Calculated properties

We ran DFT-r2SCAN on zirconium oxide (Zr$_{3}$O) (space group R$\bar{3}$c) (+0.75% uniaxial strain parallel to [11$\bar{2}$0]) and found that its mean transverse strain is -0.244 %.
When sodium lanthanum tantalum oxide (NaLa$_{2}$TaO$_{6}$) (space group P2$_{1}$/c) is calculated with DFT-HSE06, the computed band gap is 5.67 eV.
When Nb$_{2}$TaMo intermetallic (space group Fm$\bar{3}$m) is calculated with DFT-PBEsol, the volume is 16.9 Å³ per atom.
When BaPb2Te3 (space group P-3m1) (+1% biaxial strain in the (0001) plane) is calculated with DD-r2SCANH, the computed band gap is 1.81 eV.
We ran DFT-HSE06 on CoIr$_{2}$Pd$_{3}$ intermetallic (space group R32) (with the lattice vectors of CoNi$_{2}$Pd$_{3}$) and found that its computed band gap is 0.00 eV.
When In2Te3 (F-43m) is measured, the volume is 35.18 Å³/atom (diffraction). When diindium tritelluride (space group Cmc2$_{1}$) is calculated with r2SCAN+D3(BJ), the volume is 34.1 Å³ per atom.
When ScPt2Ga7 (space group I4/mmm) (+2.4% biaxial strain in the (110) plane) is calculated with TM, the density of states within about 0.2 eV of the Fermi level is 0.277 states/eV per atom.
When Ti2TaNbNi2Si10 (space group I4/mmm) is calculated with DFT-PBEsol, the density is 5.787 g/cm³, the mean distance to the nearest neighbour is 2.385 Å, the lattice constant a is 5.281 Å, the lattice constant c is 15.80 Å and the mean distance from the Si site to its 12 nearest neighbours is 2.718 Å.